Computed values

compound; symmetry; method; result; expt.
CaPt5Ga2; Immm, #71; r²SCAN; "mean Bader basin volume (Ca) 13.4 Å³; mean Bader basin volume (Pt) 20.3 Å³; mean Bader basin volume (Ga) 11.7 Å³"; -
La8As3PSe4; R-3m; r2SCAN+rVV10; "field gradient Vzz (As) 1.09 ×10²¹ V/m²; field gradient's asymmetry (As) 0.06; quadrupole coupling size (As) 8.19 MHz; highest NQR line (As) 4.10 MHz; field gradient Vzz (P) 0.46 ×10²¹ V/m²; field gradient's asymmetry (P) 0.00"; -
Tl3Er2TmTe6; C2/m, #12; r2SCAN+rVV10; "nearest neighbours (Er–Te) 3.05 Å; nearest neighbours (Tm–Te) 3.05 Å; nearest neighbours (Tl–Te) 3.43 Å"; -
Ta2Nb; I4/mmm, #139; r²SCAN; "states at Fermi level with spin-orbit coupling 1.30 per eV per atom; cohesive energy with spin-orbit coupling 7.13 eV/atom"; -
USbAs; P4/nmm, #129; r²SCAN; volume 24.9 Å³/atom; volume 24.32 Å³/atom (diffraction)
Ba3Cr(BO3)3; R-3, #148; r2SCAN+U; "nearest neighbours (B–O) 1.37 Å; nearest neighbours (Cr–O) 2.00 Å; nearest neighbours (Ba–O) 2.71 Å"; -
Ca5As4P4; C2/m, #12; r²SCAN; "hole mass (at 2° from a) 0.48 m_e; hole mass (along b) 0.55 m_e; hole mass (at 2° from the normal to the ab plane) 2.6 m_e"; -
K2TiI2Cl4; I4/mmm, #139; r2SCAN+rVV10; formation energy -1.82 eV/atom; -
RbAg2SbS4; P3221, #154; r2SCAN+rVV10; mean electron effective mass 0.24 m_e; -
Sr3NiIn3; C2/m, #12; r²SCAN; resistivity times mean free path along worst axis 77.3 ×10⁻¹⁶ Ω m²; -
ScNiGaN; P4/nmm; r²SCAN; resistivity times mean free path along worst axis 21.3 ×10⁻¹⁶ Ω m²; -
Ba2RhPdZn6; Fm-3m, #225; r²SCAN; "plasma frequency 3.51 eV; rms Fermi velocity 6.07 ×10⁵ m/s; resistivity times mean free path 27.5 ×10⁻¹⁶ Ω m²"; -
Y2MgAu4In; P4/mmm; r²SCAN; resistivity times mean free path along worst axis 12.2 ×10⁻¹⁶ Ω m²; -
K3Cu2MgCl9; P-3m1, #164; r2SCAN shifted to the HSE06 gap; "theoretical onset above band gap 0.00 eV; onset of direct absorption at 10 per μm 1.29 eV; direct absorption at 589 nm 38 per μm; efficiency of an ideal solar cell 0.5 μm thick by direct absorption 32.0 %"; -
LiAc2Pt4Si3; P-4m2; r²SCAN; states at Fermi level with spin-orbit coupling 0.50 per eV per atom; -
PtCrHfO6; P42nm, #102; r²SCAN; bulk modulus 242 GPa; -
Cs2AcScTe4; P2/m, #10; HSE06; theoretical band gap 1.91 eV; -
MgMn4S8; R-3m, #166; r²SCAN; "plasma frequency 0.80 eV; rms Fermi velocity 2.45 ×10⁵ m/s; resistivity times mean free path 194 ×10⁻¹⁶ Ω m²; lowest plasma frequency 0.78 eV; highest plasma frequency 0.82 eV; resistivity times mean free path along best axis 184 ×10⁻¹⁶ Ω m²"; -
Ni3Pd5; P4/mmm; r²SCAN; nearest neighbours (Ni–Pd) 2.58 Å; -
Sr2Pd3As5; Ibam, #72; r²SCAN; "mean Bader basin volume (Sr) 18.5 Å³; mean Bader basin volume (Pd) 20.0 Å³; mean Bader basin volume (As) 21.8 Å³"; -
LaNi3ZnAl; P2/m, #10; r²SCAN; "interband ε2 (0.5 eV) 89; interband ε2 (0.75 eV) 42; interband ε2 (1 eV) 35; interband ε2 (1.25 eV) 28; interband ε2 (1.5 eV) 20; interband ε2 (2 eV) 17"; -
SrBi2S4; Cmcm; r2SCAN+rVV10 shifted to the HSE06 gap; "theoretical onset above band gap 0.23 eV; onset of direct absorption at 10 per μm 2.52 eV; direct absorption at 589 nm 3.5 per μm; efficiency of an ideal solar cell 0.5 μm thick by direct absorption 24.3 %"; -
LiPuNb2N4; P2/m; HSE06; theoretical band gap 0.00 eV; -
CuNiFe4O8; C2/m, #12; r2SCAN+U; "effective density of valence states at 300 K 1.1e+20 per cm³; distance to the next valence band of its spin 1.13 eV; distance to the valence top of the other spin 0.50 eV"; -